DFT results

| Compound | Symmetry | System | Functional | Remark | Result | lab value |
|---|---|---|---|---|---|---|
| monoclinic Be$_{2}$F$_{3}$I | Cm | uniaxial [010] strain of +1.5% | GLLB-SC | - | computed smallest valence-to-conduction band gap at the same k-point 8.748 eV | - |
| orthorhombic CdZn$_{4}$SeTe$_{4}$ | Imm2 | - | Stillinger-Weber (force field) | - | isotropic shear modulus μ (Hill approximation) 22.71 GPa; VRH-averaged elastic modulus E 59.80 GPa; isotropic Poisson ratio (VRH) 0.317; longitudinal sound velocity v$_{l}$ (polycrystalline) 3.863 km s⁻¹; v$_{t}$ (polycrystal) 2.002 km s⁻¹; θ$_{D}$ from the mean sound velocity 219.1 K | - |
| hexagonal niobium iron antimonide | P6$_{3}$mc | - | SevenNet-0 (machine-learned potential) | - | single-crystal elastic constant C44 38.86 GPa; isotropic Poisson ratio (VRH) 0.389; longitudinal sound velocity v$_{l}$ (polycrystalline) 4.752 km s⁻¹; v$_{t}$ (polycrystal) 2.027 km s⁻¹; θ$_{D}$ from the mean sound velocity 264.2 K | NbFeSb (F-43m): Debye temperature 375 K (polycrystal, calorimetric, C/T vs T² fit below 11 K) |
| tetragonal Ni$_{3}$P$_{2}$ | P$\bar{4}$m2 | - | optB88-vdW | - | average DOS within approximately ±0.2 eV of the Fermi level 0.740 states/eV per atom | - |
| rock-salt HgO | Fm-3m | at 16 GPa | MS1 | - | computed energy band gap 0.00 eV | HgO (Pnma) at ambient pressure: band gap 2.2 eV (at an unstated temperature) |
| orthorhombic Cd$_{2}$Pb$_{3}$Sn$_{3}$S$_{8}$ | Pmm2 | - | r2SCAN0 | - | computed energy band gap 0.86 eV | - |
| Sc3Rh4Zn | R-3m | - | PET-OMat-S (machine-learned potential) | - | volume 16.0 Å³ per atom | - |
| tetragonal vanadium monoxide | I$\bar{4}$m2 | - | PBEsol | - | largest single-site spin moment (m$_{max}$) 1.376 μ_B | - |
| orthorhombic cesium calcium iodide | Cmcm | lattice parameters set to CsPbI$_{3}$ values | HSE06 | - | mean nearest-neighbour distance 3.342 Å; mean Ca-site bond distance (CN = 6) 3.202 Å | - |
| LaCrO4 | I41/a | no spin | TASK | - | average DOS within approximately ±0.4 eV of the Fermi level 0.783 states/eV per atom | - |
| cubic Fe$_{5}$Al$_{3}$ | Im$\bar{3}$m | +2% (001) biaxial strain | PET-OMat-S (machine-learned potential) | - | volume 11.9 Å³ per atom | - |
| 1T-hafnium diselenide | P$\bar{3}$m1 | uniaxial [1$\bar{1}$00] strain of +3% | rev-vdW-DF2 | - | directional harmonic mean hole mass ⟨1/m$_{h}$*⟩⁻¹ 0.308 m₀; elastic strain energy 7.360 meV atom⁻¹; uniaxial tensile stress (negative in compression) 3.185 GPa | - |
| orthorhombic Sn$_{2}$Si$_{4}$C$_{5}$Ge | Pmm2 | - | r2SCAN-L | doubtful: it includes the strain energy of another functional's geometry | enthalpy of formation 0.34 eV atom⁻¹ | - |
| orthorhombic nitrogen | C222$_{1}$ | external pressure of 1 GPa | r2SCAN+D4 | - | strong-absorption onset (α = 10 μm⁻¹) 8.452 eV; reflectivity R(λ = 589 nm) 3.231 %; refractive index n (λ = 589 nm) 1.438; absorption index k at 589 nm 0.000; refractive index n (λ = 193 nm) 1.583; absorption index k at 193 nm 0.000 | N2 (solid) at ambient pressure: refractive index 1.22 (4 K) |
| cubic MgCr$_{5}$S$_{8}$ | F$\bar{4}$3m | - | LDA | - | magnetic moment per atom 1.13 μB per atom | - |
| Cs4Rb2SbP | P-6m2 | - | PBEsol | doubtful: the gap is so narrow that the bands may be crossed or inverted | computed energy band gap 0.05 eV | - |
| orthorhombic NaKMg$_{2}$BiSb | Aem2 | - | PBEsol | - | volume 30.2 Å³ per atom | - |
| Nb10Mo | C2/m | at 2 GPa | PBEsol | - | average DOS within approximately ±0.4 eV of the Fermi level 1.259 states/eV per atom | - |
| trigonal Li$_{2}$Ta$_{2}$Se$_{3}$S | P3m1 | - | TASK | - | directional harmonic mean hole mass ⟨1/m$_{h}$*⟩⁻¹ 0.591 m₀ | - |
| hexagonal Hf$_{2}$CoAl$_{3}$ | P6$_{3}$/mmc | - | PBEsol | - | enthalpy of formation -0.49 eV atom⁻¹ | - |
| hexagonal Zr$_{3}$Co$_{2}$Ga$_{3}$ | P$\bar{6}$2m | - | PET-OMat-S (machine-learned potential) | - | lowest optical phonon frequency at Γ (imaginary shown as negative) 112.8 cm-1 | - |
| tetragonal Ba$_{2}$TiSnO$_{6}$ | P4/mmm | - | r2SCAN | - | volume 13.5 Å³ per atom | - |
| trigonal Al$_{5}$InP$_{2}$As$_{4}$ | P3m1 | uniaxial [1$\bar{1}$00] strain of +2% | evGW@r2SCAN | - | computed energy band gap 1.30 eV | - |
| Cs2WOBr5 | I4mm | - | r2SCAN | doubtful: a missing or small moment may come from starting with too little spin, or none | volume 34.2 Å³ per atom | - |